{"compound": "Sr21B6N20", "space_group": "Pm", "method": "r²SCAN", "volume per atom [Å^3/atom]": 18.4}
{"compound": "indium oxyfluoride", "space_group": "P6_3mc", "method": "r2SCAN+rVV10", "volume per atom [Å^3/atom]": 12.1, "experiment": "InOF (Fddd): volume 12.48 Å³/atom (diffraction)"}
{"compound": "ZnAlON", "space_group": "P3m1", "method": "r²SCAN", "volume per atom [Å^3/atom]": 11.0}
{"compound": "Bi4Ta3IO16", "space_group": "P1", "method": "r2SCAN+rVV10", "volume per atom [Å^3/atom]": 13.9}
{"compound": "In3AsSe3", "space_group": "Pmn21", "method": "r2SCAN+rVV10", "volume per atom [Å^3/atom]": 29.1}
{"compound": "Ag2Ga2Te3Se", "space_group": "C2", "method": "r2SCAN+rVV10", "volume per atom [Å^3/atom]": 28.6}
{"compound": "InGeSe", "space_group": "R-3m", "method": "r2SCAN+rVV10", "volume per atom [Å^3/atom]": 27.3}
{"compound": "W3TcC4", "space_group": "P-6m2", "method": "r²SCAN", "volume per atom [Å^3/atom]": 10.2}